compound  space group  system  experiment  functional  result
Hf₂MgO₅  No. 63  ε = +2.25% along [001], all other strain components zero  -  DFT (PBEsol)  CBM effective mass 0.46 m₀
chalcopyrite InCuSe₂  -  biaxially strained by -1% in the (001) plane  unstrained InCuSe2 (I-42d): volume 24.26 Å³/atom (diffraction)  PET-OMat-S+D3(BJ) (machine-learned potential)  average volume per atom 24.2 Å^3/atom
AlGaP2  P-4m2  -  -  PET-OMAD-S (machine-learned potential)  average volume per atom 20.3 Å^3/atom
MgB₂Br₈  No. 164  -  -  PBE+D3(BJ)  unit-cell edge length a 6.889 Å; lattice constant c 8.091 Å; crystal density 3.421 g cm⁻³; average nearest-neighbor distance 2.078 Å